| Crystal | Symmetry | Method | Remark | Formation enthalpy [eV/atom] | lab value |
|---|---|---|---|---|---|
| MoReS$_{2}$Se$_{2}$ | P3m1 | vdW-DF-C09 | doubtful: it includes the strain energy of another functional's geometry | -0.60 | - |
| TlIn3Sb4 | P3m1 | SevenNet-0 (machine-learned potential) | - | -0.06 | - |
| Ti$_{2}$P$_{4}$Se | P$\bar{6}$m2 | PET-MAD-S 1.6 (machine-learned potential) | - | -0.14 | - |
| ordered Cd$_{0.2}$Hg$_{0.4}$Zn$_{0.4}$S | Imm2 | revTPSS | - | -0.42 | - |
| stannite Cu$_{2}$MnSnS$_{4}$ | - | PBEsol | - | -0.41 | - |
| Ta$_{3}$VTe$_{8}$ | P3m1 | PBE | doubtful: it includes the strain energy of another functional's geometry | -0.35 | - |
| ordered Si$_{0.25}$Ge$_{0.75}$O$_{2}$ | C2 | LDA | doubtful: it includes the strain energy of another functional's geometry | -2.14 | - |
| ZrCrN2 | P-6m2 | r2SCAN | not the ground state; doubtful: it includes the strain energy of another functional's geometry | -1.22 | - |
| PtGeO$_{2}$ | R$\bar{3}$m | PBEsol | doubtful | -0.73 | - |
| Ca$_{2}$BiNbO$_{6}$ | P4/mmm | BLYP | - | -2.25 | - |
| AuGaSeTe | P$\bar{3}$m1 | LDA | - | -0.04 | - |
| Pb2HgSn2Te5 | P4mm | LDA | doubtful: it includes the strain energy of another functional's geometry | -0.12 | - |
| Nb$_{6}$PtAl | Pm$\bar{3}$ | PET-OMAD-S (machine-learned potential) | - | -0.33 | - |
| CaCdLi10 | P6/mmm | PET-OMAD-S (machine-learned potential) | - | 0.05 | - |
| Ca$_{2}$CrSbO$_{5}$ | Ima2 | PBE+U | - | -2.57 | - |
| Sn2GeSb | Cm | PBEsol | - | 0.05 | - |
| LiLa$_{4}$AuO$_{8}$ | Cmmm | LDA | - | -2.98 | - |
| ordered TiS$_{1.5}$Se$_{0.5}$ | P3m1 | optB88-vdW | - | -1.47 | - |
| PbZnTe$_{2}$ | R$\bar{3}$m | r2SCAN | doubtful: it includes the strain energy of another functional's geometry | -0.32 | - |
| HfTiSe4 | Cmmm | MS2 | doubtful: it includes the strain energy of another functional's geometry | -1.11 | - |
| theta-TaN | P-6m2 | PBEsol | - | -1.36 | TaN (phase not stated): formation enthalpy -252 kJ/mol (298 K) |
| NbMoAl$_{10}$ | P312 | PBE | - | -0.23 | - |
| ScTaO$_{4}$ | C2/m | MACE-MPA-0 (machine-learned potential) | - | -3.36 | - |
| Rb$_{2}$BaZnF$_{6}$ | P4/mmm | PBEsol | - | -2.81 | - |
| rutile PdO$_{2}$ | - | PBE | doubtful | -0.32 | - |
| BaSrGe2S6 | P-6m2 | LAK | doubtful: it includes the strain energy of another functional's geometry | -1.01 | - |
| ordered AlP$_{0.25}$As$_{0.5}$Sb$_{0.25}$ | Pmm2 | PBE+D4 | - | -0.36 | - |
| BiTe | R$\bar{3}$m | PET-MAD-S 1.6 (machine-learned potential) | doubtful: it includes the strain energy of another functional's geometry | -0.06 | BiTe (P-3m1): formation enthalpy -34 kJ/mol, or -0.1762 eV/atom (298 K, EMF of concentration cells) |
| PbCdS$_{2}$ | R3m | PET-OMat-S (machine-learned potential) | - | -0.48 | - |
| NbWMo$_{2}$Si$_{8}$ | I$\bar{4}$m2 | SCAN | doubtful: it includes the strain energy of another functional's geometry | -0.39 | - |
| ordered Zr$_{0.75}$Hf$_{0.25}$O$_{2}$ | I$\bar{4}$2m | TPSS | doubtful: it includes the strain energy of another functional's geometry | -3.51 | - |
| Pt2Bi3Sb | P21 | revTPSS | doubtful: it includes the strain energy of another functional's geometry | -0.27 | - |